When cubic perovskite potassium tin iodide (space group Pm-3m, #221) (pressurized to 4 GPa) is calculated with r2SCAN meta-GGA, the theoretical band gap is 0.00 eV.
When SrMg (space group Pm-3m) is calculated with r2SCAN+D4 (remark: without LO-TO splitting), the highest zone-center phonon is 173 cm⁻¹.
When tetragonal ScBiO4 (space group I-4, #82) is calculated with PBEsol0, the theoretical band gap is 4.72 eV.
When a sheet of Ge3S2Se4 is calculated with DFT (PBE), the mean distance to the nearest neighbour is 2.502 Å, the height between the outermost atoms is 3.081 Å, the lattice constant a is 3.573 Å, the lattice constant b is 18.50 Å and the mean distance from the Ge site to its 6 nearest neighbours is 2.533 Å.
When cubic Cs2RbLaCl6 (space group Fm-3m, #225) is calculated with HSE03, the theoretical smallest direct gap is 5.859 eV.
When a sheet of CaZnCl4 (+1.5% biaxial strain in its plane) is calculated with PBE+D4, the energy relative to the unstrained cell is 2.294 meV/atom and the mean in-plane stress, positive in tension is 0.591 N/m.
We ran DFT (PBEsol) on cubic PbSrHfNbO6 (space group F-43m, #216) (biaxial ε_∥ = -1.5%, (001) plane) and found that its density is 8.367 g/cm³, its mean distance to the nearest neighbour is 2.161 Å, its shortest distance from Hf to its first shell of neighbours is 2.029 Å, its longest distance from Hf to its first shell of neighbours is 2.076 Å and its strain normal to the (001) plane is 0.834 %.
When hexagonal Sc2In (space group P63/mmc, #194) (-3.6% biaxial strain parallel to (10-10), zero out-of-plane strain) is calculated with WC, the theoretical band gap is 0.00 eV.
When cubic Sb2Si2O7 (space group Fd-3m, #227) is calculated with SevenNet-0 (machine-learned potential), the bulk modulus is 233 GPa.
When In2AlN3 (space group P3m1) (+1% biaxial strain in the (10-10) plane) is calculated with DFT (PBEsol), the energy relative to the unstrained cell is 2.189 meV/atom and the mean in-plane stress, positive in tension is 2.648 GPa.
When rutile titanium dioxide (biaxial ε_∥ = +0.75%, (001) plane) is calculated with Buckingham (force field), the volume is 10.2 Å³ per atom. In experiments on unstrained TiO2 (P42/mnm), the volume is 10.40 Å³/atom (diffraction).
We ran PBE+D3 on monoclinic HgZn5S4Se2 (space group Cm, #8) and found that its theoretical band gap is 1.13 eV.
When trigonal AgCuAl (space group P3m1, #156) (+6.75% [1-100]/[11-20] shear strain) is calculated with EAM (force field), the energy relative to the unstrained cell is 9.173 meV/atom and the shear stress is 2.745 GPa.
We ran DFT (PBEsol) on orthorhombic Al4PAs2Sb (space group Pmm2, #25) (uniaxial [001] strain of -0.5%) and found that its lattice constant a is 4.074 Å, its lattice constant b is 4.076 Å, its lattice constant c is 11.42 Å, its density is 3.596 g/cm³, its mean distance to the nearest neighbour is 2.465 Å and its shortest distance from Al to its first shell of neighbours is 2.410 Å.
When RuCo (space group Pm-3m) is calculated with DFT (PBEsol), the density is 11.08 g/cm³, the mean distance to the nearest neighbour is 2.497 Å, the lattice constant a is 2.883 Å and the shortest distance from Ru to another atom is 2.497 Å.
When monoclinic HfNb2TiO8 (space group Pm, #6) is calculated with r2SCAN meta-GGA, the shortest distance from O to its first shell of neighbours is 1.949 Å and the longest distance from O to its first shell of neighbours is 2.105 Å.
We ran Stillinger-Weber (force field) on wurtzite cadmium sulfide (space group P63mc, #186) (biaxial ε_∥ = +0.8%, (0001) plane) and found that its volume is 25.1 Å³ per atom. Measurements on unstrained CdS (P63mc) find a volume of 25.12 Å³/atom (diffraction).
We ran WC on orthorhombic RbV2O5 (space group Pmmn, #59) (remark: doubtful: it includes the strain energy of another functional's geometry) and found that its formation energy is -2.49 eV per atom.
We ran MACE-MPA-0 (machine-learned potential) on hexagonal Ir2Si (space group P63/mmc, #194) and found that its volume is 13.8 Å³ per atom.
When monoclinic niobium dioxide (space group C2/m, #12) (biaxial ε_∥ = +1.5%, (001) plane) is calculated with PET-OMAD-S (machine-learned potential), the volume is 13.6 Å³ per atom. Measurements on unstrained NbO2 (I41/a) find a volume of 11.71 Å³/atom (diffraction).
When tetragonal Sr2TiNbO6 (space group P4/mmm, #123) is calculated with DFT-LDA (remark: doubtful: it includes the strain energy of another functional's geometry), the formation energy is -3.46 eV per atom.
We ran PET-OMAD-S (machine-learned potential) on AlB2-type HfB2 (space group P6/mmm) (at 16 GPa) and found that its lowest optical phonon at the zone centre (negative if imaginary) is 463.1 cm⁻¹.
When monoclinic Ag2InGaO4 (space group C2/m, #12) is calculated with vdW-DF (remark: doubtful), the hole mass (harmonic mean over directions) is 0.837 m_e.
We ran DFT (PBE) on tetragonal Ta3Mo3N4 (space group P4mm, #99) and found that its volume is 11.7 Å³ per atom.
When orthorhombic CoPd3Ni2 (space group Amm2, #38) (biaxial ε_∥ = +1%, (001) plane) is calculated with DFT (PBEsol), the theoretical band gap is 0.00 eV.
When Fe8CoNi3 (space group P-3m1) is calculated with EAM (force field), the bulk modulus is 135 GPa.
When triclinic ScAlB2N4 (space group P1, #1) (ordered, space group P1, 67% unlike pairs) is calculated with DFT-LDA (remark: doubtful: it includes the strain energy of another functional's geometry), the energy relative to the Pm order is -194.9 meV/atom.
When monoclinic Nb6AsP5 (space group C2, #5) (uniaxial [100] strain of +2%) is calculated with CHGNet 0.3.0 (machine-learned potential), the energy relative to the unstrained cell is 2.162 meV/atom and the uniaxial stress, positive in tension is 2.191 GPa.
We ran PET-OMat-S (machine-learned potential) on cubic TaMnCoAl (space group F-43m, #216) and found that its volume is 13.1 Å³ per atom.
We ran GFN1-xTB (tight binding) on trigonal Al3P2As (space group P3m1, #156) and found that its elastic constant C44 is 29.79 GPa, its Poisson's ratio (Hill average) is 0.286, its Vickers hardness (empirical estimate) is 5.214 GPa, its longitudinal speed of sound in a polycrystal is 6.407 km/s, its transverse speed of sound in a polycrystal is 3.506 km/s and its elastic Debye temperature is 418.8 K.
When thallium indium disulfide-III (biaxial ε_∥ = +2%, (11-20) plane) is calculated with DFT (PBEsol), the lattice constant a is 3.869 Å, the lattice constant c is 14.93 Å, the density is 6.696 g/cm³, the mean distance to the nearest neighbour is 2.767 Å, the shortest distance from In to its first shell of neighbours is 2.631 Å and the longest distance from In to its first shell of neighbours is 2.679 Å. Measurements on unstrained TlInS2 (P63/mmc) find a = 3.81, c = 14.91 Å (diffraction).
We ran rev-vdW-DF2 on rhombohedral CoNiSi4 (space group R-3m, #166) (pressurized to 2.5 GPa) and found that its density of states within about 0.2 eV of the Fermi level is 0.186 states/eV per atom.